Calculated properties

compound & space group & system & experiment & theory & remark & result \\
\hline
PdAuIn$_2$ & Fm-3m, #225 & - & - & r2SCAN & - & average DOS within approximately ±0.2 eV of the Fermi level 0.236 states/eV per atom; Fermi velocity averaged over the Fermi surface 12.09 10⁵ m/s; ħω_p (directional average) 7.080 eV; direction-averaged resistivity scaling figure of merit (ρ$_{0λ}$) 12.33 10⁻¹⁶ Ω m² \\
GeBi2Te4 & R-3m & on the lattice of SnBi2Te4 & unstrained GeBi2Te4 (R-3m): highest zone-centre phonon = 152 cm⁻¹ (single crystal, 300 K, Raman scattering) & r²SCAN+rVV10 & without LO-TO splitting & ω$_{max}$(Γ) 146 cm⁻¹ \\
MgCdZnTe$_3$ & Imm2, #44 & - & - & HSE06 & - & computed smallest direct gap 2.143 eV \\
defect stannite ZnGa2Se4 & I-42m & - & - & PBEsol & - & average volume per atom 23.4 Å^3/atom \\
ordered Na$_{0.5}$Li$_{1.5}$SrS$_2$ & Cm, #8 & - & - & r2SCAN & - & average distance d$_{avg}$ from Li to the 4 nearest atoms 2.570 Å \\
cadmium indium selenide (CdIn$_2$Se$_4$) & I4/m, #87 & - & CdIn2Se4 (α, P-42m): smallest direct gap = 1.65 eV (thermoreflectance) & WC & - & computed smallest direct gap 1.037 eV \\
copper(II) metasilicate (CuSiO$_3$) & Pmma, #51 & -0.5% biaxial strain in the (001) plane & - & rVV10 & not the ground state & net spin moment 0.20 Bohr magnetons per atom \\
Ga2TeS & P63mc & at 2 GPa & - & rVV10 & - & lowest zone-center optical phonon frequency (negative if imaginary) 22.85 cm⁻¹ \\